Task: estimate the HSE06+D3 result for Sb_Bi (4-fold site) in Bi₂OS₂ (space group P4/nmm) (5% Sb doping).
Answer: unit-cell edge length a 3.925 Å, c-axis lattice parameter 13.96 Å, average distance from the impurity site to the 4 nearest atoms 2.156 Å and ΔV/V (per-atom volumes) -0.189 %

Task: estimate the DFT-HSE06 result for Na₂MgAlF₇ weberite.
Answer: unit-cell edge length a 7.072 Å, lattice constant b 10.02 Å and c-axis lattice parameter 7.346 Å
In experiments on it, a = 7.05, b = 9.979, c = 7.297 Å (133 K, diffraction, on the paper's own axes).

Q: What does DFT-PBEsol give for Hf_Gd in Gd₂SnS₅ (space group Pbam) (1 of 8 replaced)?
A: The unit-cell edge length a is 7.575 Å, the lattice constant b is 11.27 Å, the c-axis lattice parameter is 3.792 Å, the average distance from the impurity site to the 8 nearest atoms is 2.714 Å and the ΔV/V (per-atom volumes) is -0.989 %.

Task: estimate the DFT-r2SCAN result for Sb_Sn in Pd₃Sn₂S₂ (space group I2₁3) (1 of 8 replaced) (remark: doubtful: the cells may differ in a second way, such as a distortion that only some of them made, so their differences needn't come from the stated change).
Answer: unit-cell edge length a 8.262 Å, average distance from the impurity site to the 3 nearest atoms 2.718 Å and ΔV/V (per-atom volumes) 1.351 %

Q: What does DFT-HSE06 give for cobalt(II) pyrovanadate (space group C2/m)?
A: The unit-cell edge length a is 6.471 Å, the lattice constant b is 8.526 Å, the c-axis lattice parameter is 4.935 Å, the mass density is 4.152 g/cm^3, the nearest-neighbor distance averaged over all atoms is 1.766 Å and the lattice angle β of the conventional cell is 103.0 °.

Task: estimate the DFT-r2SCAN result for Cd substituting for Mo in Mo (space group Im-3m) (1 in 32).
Answer: unit-cell edge length a 3.157 Å, average distance from the impurity site to the 8 nearest atoms 2.810 Å and ΔV/V (per-atom volumes) 0.595 %

Task: estimate the DFT-r2SCAN result for V₃Ga₂C (space group P4₁32).
Answer: unit-cell edge length a 6.603 Å

Q: What does DFT-r2SCAN give for Mg₃Y₃RhAgCu (space group P3)?
A: The unit-cell edge length a is 7.593 Å and the c-axis lattice parameter is 3.938 Å.

Task: estimate the DFT-r2SCAN result for V₅RuSi₂ (space group P4̄m2).
Answer: unit-cell edge length a 4.644 Å and c-axis lattice parameter 4.706 Å

Q: What does DFT-r2SCAN give for Ti₆Ni₇ (space group R3̄m)?
A: The unit-cell edge length a is 4.755 Å and the c-axis lattice parameter is 25.84 Å.

Q: What does DFT-r2SCAN give for In_Sn (site 1 of 2) in TiPt₁₂Sn₃ (space group P4/mmm) (1 of 6 replaced)?
A: The unit-cell edge length a is 3.994 Å, the c-axis lattice parameter is 16.03 Å, the average distance from the impurity site to the 12 nearest atoms is 2.841 Å and the ΔV/V (per-atom volumes) is -0.152 %.

Q: What does DFT-PBEsol give for a (010) film of Mg2ZnSi (about 8 Å thick (on the ordered crystal's own axes))?
A: The unit-cell edge length a is 3.986 Å, the lattice constant b is 9.538 Å, the nearest-neighbor distance averaged over all atoms is 2.549 Å and the separation of the outermost nuclei along the surface normal is 6.066 Å.